Calculated properties

1. In2SbAsSe3Te3, sheet: DFT (r2SCAN) computed lowest direct bandgap 0.970 eV
2. hexagonal Ag3Ca3As2P in P-62c, No. 190: PET-OMat-S+D3(BJ) (machine-learned potential) volume 20 Å^3/atom
3. tetragonal ScInPBr in P4mm, No. 99: DFT (LDA) (remark: doubtful: it includes the strain energy of another functional's geometry) formation energy per atom -0.9 eV per atom
4. orthorhombic In8As5Sb3 in Pmm2, No. 25, ordered Pmm2 structure with 54% unlike-atom pairs: DFT (PBE) volume 32 Å^3/atom
5. monoclinic CuAuNb2Sc2 in Cm, No. 8, +1.5% biaxial strain in (001), no Poisson relaxation: DFT (PBEsol) (remark: doubtful: the average over energy may be far from the value at the Fermi level itself, and can even change the other way) density of states within about 0.2 eV of the Fermi energy 0.664 states/eV per atom
6. monoclinic ReMoW2Se8 in Pm, No. 6: rev-vdW-DF2 volume 21 Å^3/atom
7. orthorhombic Mo3NbSe8 in Pmm2, No. 25, -2.25% biaxial strain in (001), no Poisson relaxation: GFN1-xTB (tight binding) (remark: doubtful: it relaxed to a cell whose proportions differ from the given one's by over 8%) density of states within about 0.4 eV of the Fermi energy 0.317 states/eV per atom, E(ε) − E(0) 7.967 meV atom⁻¹, ⟨σ∥⟩ (tension positive) -3.279 GPa
8. tetragonal Au2CuSb2 in I4/mmm, No. 139: PET-MAD-S 1.6 (machine-learned potential) formation energy per atom 0.4 eV per atom
9. cubic TaPbSbO6 in F-43m, No. 216: MACE-MPA-0+D3(BJ) (machine-learned potential) volume 14 Å^3/atom
10. tetragonal TaCrO4 in I4_1md, No. 109: SevenNet-0 (machine-learned potential) volume 11 Å^3/atom
11. trigonal YLuO3 in P3m1, No. 156, biaxial ε∥ = -1%, (0001) plane: DFT (PBEsol) lattice constant a 3.547 Å, c lattice constant 5.779 Å, D_calc 8.223 g cm⁻³, mean nearest-neighbour distance 2.209 Å, min. Lu–1NN distance 2.117 Å, strain perpendicular to the (0001) plane 1.105 %
12. TiZrV2S8, ultrathin sheet: DFT (PBEsol) computed bandgap 0.0 eV
13. rhombohedral InBN2 in R3, No. 146, under 5 GPa: r²SCAN+D3(BJ) volume change -5.444 %
14. BaCoF4 in Cmc21, +0.5% biaxial strain in the (001) plane: MACE-MPA-0 (machine-learned potential) E(ε) − E(0) 0.166 meV atom⁻¹, ⟨σ∥⟩ (tension positive) 0.329 GPa
15. thenardite (Na2SO4), biaxial ε∥ = -1.5%, (001) plane: DFT (r2SCAN) E(ε) − E(0) 2.403 meV atom⁻¹, ⟨σ∥⟩ (tension positive) -1.787 GPa
16. tetragonal K2SbNbO6 in P4/mmm, No. 123: DFT (PBEsol) D_calc 5.121 g cm⁻³, mean nearest-neighbour distance 2.152 Å, lattice constant a 3.986 Å, c lattice constant 7.937 Å, ⟨dNN⟩ (Sb site, 6-fold coordination) 1.992 Å
17. trigonal AlInScN3 in P3m1, No. 156: DFT (PBEsol) second-order elastic constant C33 439.0 GPa, second-order elastic constant C44 112.3 GPa, νH 0.251, polycrystalline longitudinal sound velocity 8.043 km s⁻¹, transverse acoustic velocity vT in polycrystalline form 4.637 km s⁻¹, θD^el 695.5 K
18. cubic ZnFe5O8 in F-43m, No. 216, uniaxial strain ε = +2.4% along [110]: DFT (PBE) D_calc 5.140 g cm⁻³, mean nearest-neighbour distance 1.964 Å, min. Zn–1NN distance 1.970 Å, longest Zn bond length in the first coordination shell 1.977 Å, mean transverse strain ε_trans -0.809 %
19. SnVSe4, ultrathin sheet, uniaxial strain εxx = -1%, x ∥ shortest lattice vector: DFT (LDA) total magnetic moment per atom 0.0 μB per atom
20. orthorhombic NiPdFeMn in Pmmm, No. 47: SevenNet-l3i5 (machine-learned potential) formation energy per atom 0.0 eV per atom
21. hexagonal CoRuMn2Ge2 in P-6m2, No. 187: optB88-vdW density of states within about 0.2 eV of the Fermi energy 0.712 states/eV per atom, spin polarisation of the electronic states near the Fermi level 5.68 %, largest atomic spin magnetic moment 2.507 Bohr magnetons
22. trigonal PdCo2 in P-3m1, No. 164, uniaxial strain ε = -0.75% along [0001]: DFT (LDA) total magnetic moment per atom 1.2 μB per atom
23. Ca3WO6 in R-3, +2% biaxial strain in the (0001) plane: DFT (PBEsol) volume 14 Å^3/atom; vs experiment: unstrained Ca3WO6 (P21/c): volume 12.91 Å³/atom (diffraction)
24. SnSi2 in P3m1, -2.4% biaxial strain in the (0001) plane: GFN1-xTB (tight binding) E(ε) − E(0) 8.411 meV atom⁻¹, ⟨σ∥⟩ (tension positive) -1.725 GPa
25. C15 YFe2 in Fd-3m, -3% biaxial strain in the (111) plane: CHGNet 0.3.0 (machine-learned potential) volume 16 Å^3/atom
26. BiMnO3 in R3: DFT (PBE) (remark: not the ground state) volume 13 Å^3/atom
27. monoclinic Mo4S4SeTe3 in Cm, No. 8, biaxial ε∥ = +0.8%, (100) plane: PBE+D3(BJ) E(ε) − E(0) 1.632 meV atom⁻¹, ⟨σ∥⟩ (tension positive) 1.722 GPa
28. monoclinic PbAg2O2 in C2/c, No. 15: WC volume 17 Å^3/atom; vs experiment: volume 17.34 Å³/atom (diffraction)
29. orthorhombic Cu2BrI in Pmc2_1, No. 26: SevenNet-l3i5 (machine-learned potential) bulk modulus 39 GPa
30. rhombohedral BiSbSeTe2 in R3m, No. 160: PET-OMAD-S+D3(BJ) (machine-learned potential) volume 29 Å^3/atom
31. Ge2SnTiO6 in P4/mmm: DFT (PBE) D_calc 5.396 g cm⁻³, mean nearest-neighbour distance 2.108 Å, lattice constant a 3.984 Å, c lattice constant 7.906 Å, ⟨dNN⟩ (Ge site, 12-fold coordination) 2.811 Å
32. Te-I, +1.5% biaxial strain in (0001), no Poisson relaxation: PBE+D3(BJ) lowest q = 0 optical phonon frequency ν_opt (minus sign if imaginary) 82.28 cm-1